monoclinic ordered In0.5Ga0.5VO4 in C2/m was studied in DFT-LDA (remark: doubtful), where its electron band mass equals 2.36 m0.
monoclinic ordered Ag2GeS2Te0.5Se0.5 in Cm was studied in B1WC (remark: doubtful: it includes the strain energy of another functional's geometry), where its formation energy referenced to the Cmc21 phases of Ag2GeS2Se and Ag2GeS2Te equals 3.368 meV per atom.
Experiment gives unstrained PbO2 (P42/mnm) a volume of 13.88 Å³/atom (diffraction). plattnerite (PbO2) ((110) in-plane biaxial strain of +0.5%) was studied in r2SCAN meta-GGA, where its V/N equals 14.2 Å³/atom.
Within DFT (PBEsol), triclinic YAlIn2F8 in P-1 is found to have a total (electronic + ionic) dielectric constant of 17.7.
Experiment gives Ca2SiO4 (β, P21/c) a formation enthalpy of -538 kcal/mol (single crystal, 298 K). K2NiF4-type Ca2SiO4 in I4/mmm was studied in DFT (PBEsol), where its formation energy equals -3.06 eV per atom.
Within GFN1-xTB (tight binding), rhombohedral ordered Ga0.25Al0.75P0.25As0.75 in R3m is found to have a V/N of 22.0 Å³/atom.
trigonal BaLuO6I in P312 was studied in TASK, where its theoretical direct gap Eg,dir equals 4.002 eV.
cubic TiNi2In in Fm-3m was studied in DFT (PBEsol), where its V/N equals 13.7 Å³/atom.